Computed values

Calculations on Ag3PS4 (space group Pmn21) with hybrid DFT (HSE06) yield a calculated largest gap near EF of 2.289 eV and a calculated highest occupied to lowest unoccupied eigenvalue gap of 2.289 eV. Experiment gives Ag3PS4 (Pmn21) a band gap of 2.43 eV (powder, diffuse reflectance).
With DFT (r2SCAN), we obtain for Li2B4O7 (space group I41cd, tetragonal) a calculated largest gap near EF of 6.568 eV and a calculated highest occupied to lowest unoccupied eigenvalue gap of 6.568 eV. As measured, it has an optical gap of 7.3 eV (absorption edge).
Calculations on a neutral V-on-Ta antisite in VTaO4 (space group P2/c) (24-atom cell) with HISS (remark: doubtful) yield a calculated largest gap near EF of 2.353 eV.
Calculations on Ag2CuVTe4 (space group P-42m) with hybrid DFT (HSE06) yield a calculated largest gap near EF of 1.198 eV and a calculated highest occupied to lowest unoccupied eigenvalue gap of 1.198 eV.
Calculations on an Y atom occupying an Ag lattice site in stannite-type SnZnAg2S4 (substitution level 1/8) with hybrid DFT (HSE06) yield a calculated largest gap near EF of 0.912 eV and a calculated highest occupied to lowest unoccupied eigenvalue gap of 0.000 eV.
With DFT (r2SCAN), we obtain for a S atom occupying a Sb lattice site (site 2 of 2) in ordered InP0.5Sb0.5 (space group P1, triclinic) (substitution level 1/9) a calculated largest gap near EF of 0.229 eV and a calculated highest occupied to lowest unoccupied eigenvalue gap of 0.000 eV.
With DFT-PBEsol, we obtain for a neutral vacant Mn site in SnMn2F6 (space group P-31m, trigonal) (27-atom host supercell) (remark: doubtful) a calculated largest gap near EF of 0.780 eV.
With sX-LDA, we obtain for Au substituting for Ag in AgInTe2 (space group I-42d) (1 in 8) a calculated largest gap near EF of 0.631 eV and a calculated highest occupied to lowest unoccupied eigenvalue gap of 0.631 eV. Measurements on undoped AgInTe2 (I-42d) find a band gap of 1.03 eV.
Calculations on BeLiN (space group P21/c, monoclinic) with hybrid DFT (HSE06) yield a calculated largest gap near EF of 3.922 eV and a calculated highest occupied to lowest unoccupied eigenvalue gap of 3.922 eV.
With r2SCAN+D3(BJ)-ATM, we obtain for a neutral In antisite on the Ga site in Al2GaInP4 (space group Pmm2, orthorhombic) (64-atom host supercell) a calculated largest gap near EF of 1.825 eV and a calculated highest occupied to lowest unoccupied eigenvalue gap of 1.825 eV.
With N12-SX, we obtain for Tl substituting for Ga in chalcopyrite CuGaSe2 (space group I-42d) (10% Tl) a calculated largest gap near EF of 1.144 eV and a calculated highest occupied to lowest unoccupied eigenvalue gap of 1.144 eV. In experiments on undoped CuGaSe2 (I-42d), the band gap is 1.7 eV (experimental value quoted from Samanta).
With hybrid DFT (HSE06), we obtain for a neutral vacant S site (site 3 of 6) in a sheet of ordered HfS1.5Se0.5 (36-atom host supercell) a calculated largest gap near EF of 1.880 eV.
With GW (G0W0 from r2SCAN), we obtain for Li4SeO5 (space group C2/c, monoclinic) a calculated largest gap near EF of 5.962 eV and a calculated highest occupied to lowest unoccupied eigenvalue gap of 5.962 eV.
Calculations on Ti substituting for Cu in CuSiO3 (space group Pmma) (1 in 6) with HSE06+D3(BJ) (remark: not the ground state; doubtful) yield a calculated largest gap near EF of 1.629 eV. In the lab, undoped CuSiO3 (dehydrated dioptase, R-3) shows a band gap of 3.52 eV (powder, 300 K, UV-VIS reflectance).
With hybrid DFT (HSE06), we obtain for a C atom occupying an O lattice site in geikielite (TiMgO3) (space group R-3, rhombohedral) (substitution level 1/24) a calculated largest gap near EF of 2.171 eV, a calculated highest occupied to lowest unoccupied eigenvalue gap of 2.171 eV, a total spin magnetic moment of the cell of 2 μ_B and a maximum spin magnetic moment on a single atom of 1.071 μ_B. Experimentally, undoped TiMgO3 (geikielite, R-3) has a band gap of 3.7 eV.
With LDA+U, we obtain for a neutral Zn-on-U antisite in Ba2UZnO6 (space group Fm-3m) (40-atom cell) a calculated largest gap near EF of 2.614 eV and a calculated highest occupied to lowest unoccupied eigenvalue gap of 0.000 eV.
With HSE06+D3(BJ), we obtain for SnZrSe4 (space group Cmc21, orthorhombic) a calculated largest gap near EF of 1.051 eV and a calculated highest occupied to lowest unoccupied eigenvalue gap of 1.051 eV.
Calculations on a Cl atom occupying a S lattice site in HfCuNS (space group R-3m, rhombohedral) (substitution level 1/8) with BEEF-vdW yield a calculated largest gap near EF of 0.811 eV and a calculated highest occupied to lowest unoccupied eigenvalue gap of 0.000 eV.
With r2SCAN50, we obtain for SnHgAg2S3Te (space group Cm, monoclinic) a calculated largest gap near EF of 3.195 eV and a calculated highest occupied to lowest unoccupied eigenvalue gap of 3.195 eV.
Calculations on Bi substituting for Si (6-fold site) in BaSi4O9 (space group P-6c2) (1 in 8) with hybrid DFT (HSE06) yield a calculated largest gap near EF of 3.744 eV, a calculated highest occupied to lowest unoccupied eigenvalue gap of 1.252 eV, a total spin magnetic moment of the cell of 1 μ_B and a maximum spin magnetic moment on a single atom of 0.249 μ_B.
Calculations on RhMgRbCl6 (space group P312, trigonal) with hybrid DFT (HSE06) yield a calculated largest gap near EF of 3.650 eV and a calculated highest occupied to lowest unoccupied eigenvalue gap of 3.650 eV.
Calculations on P substituting for N (3-fold site) in Hf3N2O3 (space group Cmc21) (1 in 8) with hybrid DFT (HSE06) yield a calculated largest gap near EF of 2.979 eV and a calculated highest occupied to lowest unoccupied eigenvalue gap of 2.979 eV.
With HSE12, we obtain for a neutral vacant O site in Lu2O2Se (space group P63/mmc, hexagonal) (30-atom host supercell) a calculated largest gap near EF of 2.063 eV and a calculated highest occupied to lowest unoccupied eigenvalue gap of 2.063 eV.
With hybrid DFT (HSE06), we obtain for NbLaBa2O6 (space group C2/m, monoclinic) a calculated largest gap near EF of 4.593 eV and a calculated highest occupied to lowest unoccupied eigenvalue gap of 4.593 eV.
With hybrid DFT (HSE06), we obtain for a Cl atom occupying an O lattice site in InRuBa2O6 (space group Fm-3m, cubic) (substitution level 1/18) (remark: not the ground state; doubtful) a calculated largest gap near EF of 1.425 eV.
Calculations on BaAuSbTe3 (space group P21/m) with PBEsol0 yield a calculated largest gap near EF of 1.166 eV and a calculated highest occupied to lowest unoccupied eigenvalue gap of 1.166 eV.
With r2SCAN+D3(BJ)-ATM, we obtain for Ge substituting for Bi in K2AuBi (space group Cmcm) (1 in 8) (remark: doubtful) a calculated largest gap near EF of 0.550 eV.
With r2SCAN+rVV10, we obtain for a Ta atom occupying a Bi lattice site in rhombohedral Bi2Te3 (substitution level 1/14) a calculated largest gap near EF of 0.653 eV and a calculated highest occupied to lowest unoccupied eigenvalue gap of 0.000 eV. Experimentally, undoped Bi2Te3 (R-3m) has a band gap of 0.13 eV (298 K).
With BLYP+D3(BJ), we obtain for a neutral vacant Na site (site 1 of 2) in SnCdNa2O4 (space group P2/m, monoclinic) (32-atom host supercell) a calculated largest gap near EF of 1.508 eV and a calculated highest occupied to lowest unoccupied eigenvalue gap of 0.000 eV.
Calculations on an As atom occupying a S lattice site (next to 2 Cd and 2 Mg) in Zn2CdMg2S5 (space group I-4m2, tetragonal) (substitution level 1/25) with HISS (remark: doubtful) yield a calculated largest gap near EF of 1.728 eV.
With hybrid DFT (HSE06), we obtain for a neutral vacant P site (site 4 of 4) in Al7InP4As4 (space group Pm, monoclinic) (32-atom host supercell) (remark: doubtful: the run may have ended in a false, metastable or unconverged electronic or spin state) a calculated largest gap near EF of 0.677 eV, a total spin magnetic moment of the cell of 0.000 μ_B and a maximum spin magnetic moment on a single atom of 0.000 μ_B.
Calculations on ordered Sn0.5Ge0.5Se2 (space group P1, triclinic) with DD-RSH-CAM yield a calculated largest gap near EF of 2.788 eV and a calculated highest occupied to lowest unoccupied eigenvalue gap of 2.788 eV.